DFT results

AuTh₂ [I4/mcm, no. 140] was studied in MACE-MPA-0 (machine-learned potential), where its average volume per atom equals 28.1 A^3/atom. In the lab, AuTh2 (I4/mcm) shows a volume of 27.79 Å³/atom (diffraction).
Ti4C3N [R-3m] was studied in DFT-PBE, where its average volume per atom equals 10.0 A^3/atom.
Within PET-OMat-S (machine-learned potential), ordered Sn₀.₂₅Si₀.₇₅ [P3m1, no. 156] (at 1 GPa) is found to have an average volume per atom of 23.6 A^3/atom.
Cd₂PbSe₃ [Imm2, no. 44] was studied in DFT-PBEsol, where its average volume per atom equals 31.2 A^3/atom.
Pb2ZrTiO6 [Fm-3m] was studied in revPBE, where its average volume per atom equals 13.8 A^3/atom.
Within EAM (force field), Ag [Im3̄m, no. 229] is found to have an average volume per atom of 17.7 A^3/atom. Experimentally, Ag (Fm-3m) has a volume of 16.87 Å³/atom (diffraction).
Within MACE-MPA-0 (machine-learned potential), AlN₆Sc₅ [C2/m, no. 12] is found to have an average volume per atom of 11.0 A^3/atom.
Within DFT (LDA), Sn2NF [Pmn21] (-1% uniaxial strain along [100]) is found to have an average volume per atom of 17.4 A^3/atom.
Within DFT-PBEsol, C₃Hf₂V [P3̄m1, no. 164] is found to have an average volume per atom of 11.0 A^3/atom.
MoO₆Te [Pmn2₁, no. 31] was studied in rev-vdW-DF2, where its average volume per atom equals 12.2 A^3/atom.
Within WC, B20 CoSi [P2₁3, no. 198] is found to have an average volume per atom of 10.7 A^3/atom.
Within DFT-PBEsol, Al₂GaSb₅Sc₂ [Cm, no. 8] is found to have an average volume per atom of 31.2 A^3/atom.